DFT results

LiMnAsO4 (space group I-4), -1.6% uniaxial strain along [001] / PET-OMat-S (machine-learned potential) / mean atomic volume: 14.2 A^3/atom
MgZn5O6 (space group R3), at 6 GPa / SevenNet-l3i5+D3(BJ) (machine-learned potential) / mean atomic volume: 11.6 A^3/atom
orthorhombic Ge2 I3 S2 Sb1 (space group No. 63) / rev-vdW-DF2 / mean atomic volume: 28.2 A^3/atom
rhombohedral Ge1 N8 Si4 Zr1 (space group No. 160), +2% biaxial strain in the (11-20) plane / GFN1-xTB (tight binding) / mean atomic volume: 10.0 A^3/atom
PdPt5 (space group P-6m2) / PET-OMat-S (machine-learned potential) / mean atomic volume: 15.6 A^3/atom
orthorhombic Ir1 Ni1 (space group No. 74) / MACE-MPA-0 (machine-learned potential) / mean atomic volume: 13.0 A^3/atom
monoclinic Ni1 Si4 Ti2 W1 (space group No. 6) / DFT-PBEsol / mean atomic volume: 13.7 A^3/atom
rutile niobium dioxide / PET-OMat-S (machine-learned potential) / mean atomic volume: 12.3 A^3/atom [measured: NbO2 (I41/a): volume 11.72 Å³/atom (diffraction)]
rhombohedral ruthenium aluminide (space group No. 166) / DFT (LDA) / mean atomic volume: 13.5 A^3/atom [measured: RuAl (Pm-3m): volume 13.39 Å³/atom (diffraction)]
orthorhombic Bi2 Ge1 S2 Te2 (space group No. 44) / DFT-PBE / mean atomic volume: 31.0 A^3/atom
RhNiCuAl3 (space group Cmcm) / PET-OMat-S (machine-learned potential) / mean atomic volume: 13.3 A^3/atom
4H-silicon carbide / MEAM (force field) / mean atomic volume: 10.4 A^3/atom [measured: SiC (24-layer polytype, R3m): volume 10.37 Å³/atom (diffraction)]
tetragonal Ba1 Pt2 S3 (space group No. 92), +1.6% biaxial strain in the (001) plane / PET-OMAD-S (machine-learned potential) / mean atomic volume: 23.7 A^3/atom [measured: unstrained Ba1 Pt2 S3 (P41212): volume 23.55 Å³/atom (diffraction)]
wurtzite InN (space group P63mc) / MACE-MPA-0 (machine-learned potential) / mean atomic volume: 16.2 A^3/atom [measured: volume 15.39 Å³/atom (diffraction)]
AuLiZn2 (space group Fm-3m) / revTPSS / mean atomic volume: 13.9 A^3/atom
B20 ruthenium monosilicide / DFT-r2SCAN / mean atomic volume: 13.1 A^3/atom
cubic Al1 La2 O6 Ru1 (space group No. 225) / DFT-PBEsol / mean atomic volume: 11.3 A^3/atom
tetragonal Cu1 O2 Tl1 (space group No. 123), at 12 GPa, started as P4mm / SevenNet-0 (machine-learned potential) / mean atomic volume: 11.7 A^3/atom
HoFeB4 (space group Pbam) / DFT-PBE / mean atomic volume: 9.3 A^3/atom
W6Ir5Pt (space group Pmm2), at 10 GPa / DFT-PBEsol / mean atomic volume: 14.4 A^3/atom
cubic Ba1 O6 Pb1 Sn1 Ti1 (space group No. 216) / PET-OMAD-S (machine-learned potential) / mean atomic volume: 13.0 A^3/atom
rhombohedral Al2 Mg3 O6 (space group No. 160), -0.8% biaxial strain in the (0001) plane / rigid-ion Morse (force field) / mean atomic volume: 10.4 A^3/atom
orthorhombic ordered In₀.₅Al₀.₅As₀.₅Sb₀.₅ (space group No. 25) / PBE+D3(BJ) / mean atomic volume: 28.4 A^3/atom
tetragonal barium titanate / PET-OMAD-S (machine-learned potential) / mean atomic volume: 12.7 A^3/atom [measured: volume 12.86 Å³/atom (diffraction)]